DFT results

Task: estimate the r²SCAN+rVV10 result for BrCl₃CsFTh (No. 62).
Answer: average volume per atom 36.5 Å^3/atom

Task: estimate the r²SCAN+D4 result for CuSi2O5 (Cmc21).
Answer: average volume per atom 13.1 Å^3/atom

Task: estimate the r2SCAN meta-GGA result for Tl3Ge2F11 (P-1).
Answer: net spin moment 0.00 μB per atom

Q: What does DD-r²SCANH with spin-orbit coupling give for F₂LaLuO₂ (No. 13)?
A: The smallest vertical gap relative to the band gap E_g, both from DD-r2SCANH is 0.00 eV.

Task: estimate the r²SCAN+U result for chromium(II,III) fluoride (No. 74) (remark: the magnetic order is undecided).
Answer: net spin moment 0.00 μB per atom

In the lab, Y2O3 (Ia-3) shows a formation enthalpy of -1907 kJ/mol (298 K).
Task: estimate the r2SCAN meta-GGA result for A-type Y2O3 (P-3m1).
Answer: enthalpy of formation -3.82 eV/atom

Measurements on BaZr0.5Sn0.5O3 (alloy, Pm-3m) find a band gap of 4.2 eV (UV-vis diffuse reflectance at room temperature).
Q: What does HSEsol give for Ba₂O₆SnZr (No. 123)?
A: The calculated E_g (direct) is 5.58 eV, the calculated electronic band gap E_g with SOC included is 5.34 eV, the density is 6.88 g cm⁻³ and the decomposition energy ΔE_d (compound minus competing phases) is 8 meV atom⁻¹.

Q: What does r2SCAN meta-GGA give for CrCsTe₂ (No. 194)?
A: The enthalpy of formation is -0.79 eV/atom.

Q: What does r²SCAN+rVV10 give for AuBr₂Cs (No. 140)?
A: The shear modulus μ is 5 GPa and the Young's modulus is 14 GPa.

Q: What does r²SCAN+rVV10 give for Br₂ClU (No. 11) (remark: the magnetic order is undecided)?
A: The net spin moment is 0.75 μB per atom.

Task: estimate the HSE06 hybrid DFT result for AgCl₆Rb₂Rh (No. 225).
Answer: calculated E_g (direct) 2.29 eV

Q: What does r2SCAN meta-GGA give for Zr5Ti3Mo2Cu2 (P4mm)?
A: The average volume per atom is 18.3 Å^3/atom.

Task: estimate the r2SCAN meta-GGA result for Au₂MgS₂ (No. 122).
Answer: enthalpy of formation -0.64 eV/atom

Experimentally, NH4F (P63mc) has a volume of 10.17 Å³/atom (diffraction).
Task: estimate the DFT (PBE) result for wurtzite ammonium fluoride.
Answer: average volume per atom 10.4 Å^3/atom

Task: estimate the r²SCAN+rVV10 result for cryolithionite (Na₁.₅Li₁.₅AlF₆).
Answer: enthalpy of formation -3.50 eV/atom

Task: estimate the HSE06 hybrid DFT result for strontium hexafluorogermanate (No. 148).
Answer: net spin moment 0.00 μB per atom